Computed values

With rev-vdW-DF2, we obtain for a sheet of orthorhombic GeS [Pnma] (2 layers) (remark: doubtful) an electron effective mass m* of 1.26 m_0.
Calculations on a 2D sheet of HfTe₂ (hafnium(IV) telluride) with r²SCAN+rVV10 yield an electronic DOS in a window of about ±0.4 eV centered on the Fermi energy of 0.153 states/eV per atom.
With DFT-PBEsol, we obtain for NdRh₂Si₂ [I4/mmm] a unit-cell edge length a of 4.058 Å, a c lattice constant of 10.09 Å, a density of 8.125 g/cm³, a mean NN distance of 2.539 Å and a separation of the closest pair of atoms of 2.391 Å. As measured, NdRh2Si2 (I4/mmm) has a = 4.049, c = 10.12 Å (diffraction).
With DFT-r2SCAN, we obtain for Th₄Al₇Zn [Cmm2] (close pair) an electronic DOS in a window of about ±0.4 eV centered on the Fermi energy of 0.770 states/eV per atom and a pair interaction energy E_int (negative values indicate attraction) of -0.002 eV.
With DFT-PBEsol, we obtain for a neutral In vacancy (site 1 of 2) in In2GaP3 [P3m1] (24-atom cell) a mean outward relaxation of the nearest neighbours around the defect of -0.268 Å and a maximum host-atom displacement of 0.299 Å.
Calculations on WMo [Cmmm] with DFT-PBE yield a mean atomic volume of 16.0 Å³ per atom.
With AM05, we obtain for Fe₃NiSb₇As [Pm] a net spin moment of 0.14 μB/atom.
With DFT-r2SCAN, we obtain for TiTaSi₄ [Amm2] a unit-cell edge length a of 3.577 Å, a unit-cell parameter b of 3.533 Å and a c lattice constant of 13.72 Å.